First-principles data

[DFT-PBEsol] MgCdS2 (magnesium cadmium sulfide) [R3m, rhombohedral], at 1.5 GPa: atomic volume = 23.1 Å³ per atom
[hybrid DFT (HSE06)] intermetallic Cu3Sn [Immm, orthorhombic]: atomic volume = 14.5 Å³ per atom; vs measured: Cu3Sn (Cmcm): volume 14.28 Å³/atom (293 K, diffraction)
[GFN1-xTB (tight binding)] 2H-indium monoarsenide: atomic volume = 28.1 Å³ per atom; vs measured: InAs (F-43m): volume 27.79 Å³/atom (diffraction)
[DFT (r2SCAN)] Al1 Ga2 O7 P1 [Cm, monoclinic]: atomic volume = 10.7 Å³ per atom